compound  symmetry  case  observed  method  atomic volume [A^3/atom]
GeSb2Se2Te2  Imm2, orthorhombic  -  -  optB88-vdW  31.6
ScAl3N4  P-43m, cubic  -  -  PBE  11.6
TaSi3C4  P3m1, trigonal  -3% uniaxial strain along [11-20]  -  r2SCAN  11.0
NbSiCSn  Cm  at 0.5 GPa  -  PBEsol  16.0
tetragonal PbTiO3  P4mm  -2% biaxial strain in the (110) plane  unstrained PbTiO3 (P4mm): volume = 12.68 Å³/atom (298 K, diffraction)  PBE  13.6
CuInCl4  Cmmm  at 6 GPa  -  PBE+D3  20.6
Al9Co2Eu  P6/mmm, hexagonal  -  volume = 17.40 Å³/atom (293 K, diffraction)  PBE+U  17.5
AlNbTiC  P-6m2, hexagonal  -  -  PET-OMAD-S (machine-learned potential)  13.9